Calculated properties

- Hf$_{3}$ZrSe$_{8}$ [P$\bar{3}$m1, trigonal]: rVV10 minimum optical phonon frequency ω$_{min}$ at the Γ point (imaginary modes negative) 15.06 cm⁻¹
- Nb$_{6}$Cu$_{3}$Ag [Amm2, orthorhombic]: PBEsol minimum optical phonon frequency ω$_{min}$ at the Γ point (imaginary modes negative) 59.09 cm⁻¹
- CaRuNiO6 [P312]: PBEsol+DMFT largest persistent d-electron local moment in the paramagnet 1.384 μB, highest instantaneous on-site magnetic moment of the d electrons 2.076 μB
- V2PdSi2 [Immm], on the lattice of Ti2PdSi2: HSE06 computed electronic band gap 0.0 eV
- Cs2TlCl3 [Immm], +1.5% biaxial strain in the (001) plane: HSE06 cell parameter a 4.908 Å, length of lattice vector b 6.992 Å, cell parameter along the c axis 14.37 Å, density 3.882 g cm⁻³, mean NN distance 3.371 Å, shortest bond length from Cs to its first coordination sphere 3.439 Å
- Mg$_{2}$CdZnTe$_{4}$ [Cm, monoclinic], +1.5% [010] uniaxial strain: r2SCAN minimum optical phonon frequency ω$_{min}$ at the Γ point (imaginary modes negative) 36.54 cm⁻¹, relative permittivity ε$_{r}$ (electronic contribution, averaged over directions) 6.125, directionally averaged long-wavelength refractive index 2.475
- BiGaO$_{2}$S [P4mm, tetragonal]: rVV10 Debye temperature from elastic wave velocities 313.3 K
- barium orthogermanate (Ba$_{2}$GeO$_{4}$) [Fddd, orthorhombic]: r2SCAN electron band mass 0.40 mₑ
- lanthanum silver oxysulfide (LaAgOS) [P4/nmm, tetragonal]: r2SCAN cell volume per atom 19 Å3/atom; vs experiment: volume 18.53 Å³/atom (diffraction)
- VZn$_{5}$ [Cmmm, orthorhombic]: PBEsol minimum optical phonon frequency ω$_{min}$ at the Γ point (imaginary modes negative) 122.5 cm⁻¹
- BaBiSe3 [Imma]: BLYP density of states within about 0.2 eV of the Fermi energy 0.224 states/eV per atom
- CsNaI$_{2}$ [P4/nmm, tetragonal]: HSE06 computed electronic band gap 4.3 eV